Calculated properties

SevenNet-0 (machine-learned potential) run on Cu₂AlGaO₄ in Imm2 finished: modulus of rigidity (Hill average) = 57.43 GPa, E_VRH = 154.1 GPa, Hill-averaged Poisson ratio = 0.341, polycrystalline longitudinal elastic wave velocity vl = 6.561 km s⁻¹, polycrystalline transverse sound velocity = 3.222 km s⁻¹, Debye temperature derived from elastic moduli = 487.4 K
PBEsol run on γ′-Ni₄N, (110) plane strained biaxially by -0.5% finished: total magnetic moment per atom = 0.3 Bohr magnetons per atom
r²SCAN run on BaCu2Se2 in I4/mmm finished: bulk modulus K = 62 GPa
PET-OMAD-S (machine-learned potential) run on Ti₂InN MAX phase, ε_[0001] = +3%, uniaxial finished: strain-induced change in total energy = 6.702 meV per atom, uniaxial tensile stress (negative in compression) = 5.275 GPa
PBE run on LaSn₂TaO₆ in C2/m finished: average volume per atom = 16 Å³ per atom
PBE run on Er₂Fe₂Sn in P4/mbm finished: average volume per atom = 20 Å³ per atom
GFN1-xTB (tight binding) run on Ga₄P₂SbAs in Cm finished: average volume per atom = 24 Å³ per atom
PBEsol run on MnFe₂Co in Cmmm, (100) plane strained biaxially by +3% finished: total magnetic moment per atom = 1.9 Bohr magnetons per atom
r²SCAN run on Ni in Fd-3m (remark: doubtful) finished: average volume per atom = 11 Å³ per atom; vs measured: Ni (Fm-3m): volume 10.94 Å³/atom (diffraction)
SCAN run on Ga₈SnGeO₁₆ in P-1, (010) plane strained biaxially by -2% finished: me* = 0.28 mₑ
rev-vdW-DF2 run on HfSSe in P2/m, ε_[001] = -1%, uniaxial finished: strain-induced change in total energy = 0.934 meV per atom, uniaxial tensile stress (negative in compression) = -1.261 GPa
r²SCAN run on BAlAsSb in Pmm2 (remark: doubtful: it includes the strain energy of another functional's geometry) finished: formation energy = 0.1 eV/atom
PBEsol run on Li3BiTe3 in R3c (remark: without LO-TO splitting) finished: highest Γ-point phonon frequency = 359 cm⁻¹
SevenNet-l3i5 (machine-learned potential) run on HfTi3O8 in Cmmm finished: average volume per atom = 11 Å³ per atom
r²SCAN run on Ti2MoN3 in P-3m1 (remark: doubtful: it includes the strain energy of another functional's geometry) finished: formation energy = -1.4 eV/atom
PBEsol run on TiPtSi2 in Pmmm finished: formation energy = -0.7 eV/atom
PET-OMat-S (machine-learned potential) run on Ir3Ni3GeSi2 in P-6 finished: C44 = 99.98 GPa
PET-MAD-S 1.6 (machine-learned potential) run on Zr2TaNb2N5 in R3m finished: C44 = 157.0 GPa
PBE+U run on MnZnSi₂O₆ in C2/c finished: maximum spin magnetic moment on a single atom = 4.650 μB
PBE run on ZrNiC₂ in Pnma finished: formation energy = 0.1 eV/atom
PBEsol run on Ag2HOI in Pnma finished: me* = 0.29 mₑ
optB88-vdW run on MoReS3Se in Pmm2, +1.6% uniaxial strain along [010], other dimensions held finished: average DOS within approximately ±0.4 eV of the Fermi level = 0.444 states/eV per atom
revTPSS run on TiMoSi₄ in Amm2 finished: average DOS within approximately ±0.2 eV of the Fermi level = 0.572 states/eV per atom
PET-OMat-S (machine-learned potential) run on α-NaAlO₂ in R-3m, ε_[1-100] = +1%, uniaxial finished: average volume per atom = 10 Å³ per atom
PET-OMAD-S (machine-learned potential) run on ordered PtGe₀.₂₅Si₀.₇₅ in Cmc2₁, (001) plane strained biaxially by +0.5% finished: average volume per atom = 15 Å³ per atom
PBE run on VNbO₄ in P-42₁m finished: average DOS within approximately ±0.4 eV of the Fermi level = 0.337 states/eV per atom, spin polarization ratio near the Fermi energy = 85.84 %, maximum spin magnetic moment on a single atom = 1.837 μB
r²SCAN run on SnZrO₃ in R3m finished: average volume per atom = 15 Å³ per atom
r²SCAN run on W2V3C5 in I-4m2 finished: average DOS within approximately ±0.2 eV of the Fermi level = 0.607 states/eV per atom
PBE run on CrTaO₂S₂ in Cmmm finished: calculated band gap Eg = 0.0 eV
PBEsol+SOC run on B₂AlP₂N in P3m1 finished: average DOS within approximately ±0.2 eV of the Fermi level = 0.257 states/eV per atom
PBE run on C15 CaAl₂ in Fd-3m finished: formation energy = -0.3 eV/atom; vs measured: formation enthalpy -100 kJ/mol
PBEsol run on Ba₂MnMoO₆ in Fm-3m, (001) plane strained biaxially by +3% finished: calculated band gap Eg = 0.0 eV